formula & symmetry & system & lab value & functional & remark & result \\
\hline
Mg2TiSiO6 & R3 & - & - & PBEsol & - & mean atomic volume 9.3 A^3/atom \\
ruthenium metal (Ru) & - & (001)-oriented film, about 9 Å thick & - & PBEsol & - & work function φ 4.97 eV \\
trigonal GaAlAs2 & P3m1, #156 & (11-20) face, 12.0 Å film & - & r2SCAN & - & average nearest-neighbor distance 2.429 Å; slab thickness between the outermost nuclei 10.41 Å; smallest interatomic separation 2.394 Å \\
orthorhombic Sn2S3Se & Pmc2_1, #26 & two-dimensional crystal, 1 layer & - & revPBE+D3(BJ) & doubtful & electron affinity (EA) 5.34 eV \\
tetragonal MgCdGe2P4 & I-4, #82 & - & - & r2SCAN & - & computed band gap 1.77 eV \\
rocksalt cerium monosulfide & - & - & - & PBE & doubtful & density of states within about 0.2 eV of the Fermi energy 2.473 states/eV per atom \\
monoclinic Hf2ZrSSe5 & Cm, #8 & - & - & r²SCAN+D3(BJ) & - & lattice constant a 19.41 Å; length of lattice vector b 3.741 Å; unit cell dimension c 6.151 Å; calculated density 6.507 g/cm^3; average nearest-neighbor distance 2.619 Å; angle between the a and c axes of the conventional cell 90.17 ° \\
trigonal WSeTe & P3m1, #156 & Sc-for-W substitution (site 1 of 4), 1 in 12 & - & PET-OMat-S+D3(BJ) (machine-learned potential) & - & ΔE_sub -1.57 eV \\
trigonal Ga3AlAs4 & P3m1, #156 & Hg-for-Al substitution, 1 in 4 & - & RPBE & doubtful: it includes the strain energy of another functional's geometry & ΔE_sub 1.54 eV \\
BaBiO2Cl & Cmcm & (100) surface, 5.8 Å film & - & LDA & - & E_vac − E_VBM 6.45 eV \\
CuAu-ordered InGaP2 & P-4m2 & - & InGaP2 (alloy, F-43m): band gap 1.9 eV (295 K) & PBE & - & computed band gap 0.74 eV \\
trigonal Ti2NbN3 & P-3m1, #164 & - & - & MACE-MPA-0 (machine-learned potential) & without LO-TO splitting & highest optical phonon frequency at Γ 551 cm⁻¹ \\
3C-SiC & F-43m & - & band gap 2.36 eV (3C, approximate) & GW (G₀W₀@PBE) & - & computed band gap 2.21 eV \\
hexagonal InAlO3 & P6_3/mmc, #194 & (10-10) face, 11.3 Å film & - & HSE06@PBE & - & computed minimum direct energy gap 3.027 eV \\
rhombohedral K4Ta3NbS12 & R3m, #160 & - & - & PBEsol & doubtful: the gap is so narrow that the bands may be inverted & hole conductivity effective mass (directional harmonic mean) 0.651 mₑ \\
monoclinic Ag3Cu3AlSn & Pm, #6 & neutral Sn vacancy, 32-atom cell, from the pure elements & - & PET-MAD-S 1.6 (machine-learned potential) & - & formation enthalpy 1.12 eV \\